r2SCAN+U gives TiV2O4(OH)2 in Pnma a net spin moment of 0.00 μB per atom.
r2SCAN, from the Fermi surface predicts that CoAl in Imma has an average plasma frequency of 5.62 eV.
HSE06 predicts that MgSnSe3 in Fddd has a computed energy gap of 0.48 eV.
r2SCAN+rVV10 gives TlCu2PSe3 in P213 a mass per unit volume of 5.63 g/cm^3, an energy above the convex hull of competing phases of 130 meV/atom and a cohesive energy of 3.33 eV atom⁻¹.
r²SCAN gives Rb4Mo14N21 in P-6 a mass per unit volume of 6.57 g/cm^3, an energy above the convex hull of competing phases of 61 meV/atom, a cohesive energy of 5.19 eV atom⁻¹ and a DOS at the Fermi level of 0.34 per eV per atom.
r²SCAN gives BaPrRu4Si2As2 in P4/mmm an area-averaged γ of the equilibrium crystal shape (ECS) of 1.25 J m⁻², an area fraction of the dominant facet family in the Wulff shape of 42 %, a particle flatness (Wulff model) of 2.2, an elongation of the crystal's equilibrium form of 1, a Wulff crystal sphericity of 0.86 and an E_form (5 nm NP) of -0.663 eV atom⁻¹.
HSE06 gives hexagonal magnesium boron nitride a cell volume per atom of 12.4 Å³/atom. In the lab, it shows a volume of 12.46 Å³/atom (diffraction).
r²SCAN gives LiCoAl2 in P4/mmm a mass per unit volume of 3.82 g/cm^3, a cohesive energy of 3.70 eV atom⁻¹ and a DOS at the Fermi level of 0.27 per eV per atom.
HSE06 gives La4CuAl3O12 in R-3 a computed energy gap of 2.53 eV.
r2SCAN+rVV10 predicts that Ba5Ru2O9I2 in P63mc has a net spin moment of 0.00 μB per atom.
PBE0 predicts that Ba23Sr6CuO30 in P1 has a computed energy gap of 3.50 eV.
HSEsol gives InNbN2 in P63/mmc an enthalpy of formation of -0.50 eV atom⁻¹.
r²SCAN predicts that ThNH in P4/nmm has an elastic shear modulus of 56 GPa and a Young's modulus E of 141 GPa.
r²SCAN predicts that anhydrous carnotite (KUVO6) has a cell volume per atom of 15.9 Å³/atom. Experiment gives it a volume of 15.65 Å³/atom (diffraction).
r2SCAN+rVV10 predicts that the (0001) surface of Ir2Si3S3 in R-3 has an E_vac − E_VBM of 5.77 eV.
r²SCAN gives La4O5Te in P-3m1 a net spin moment of 0.00 μB per atom.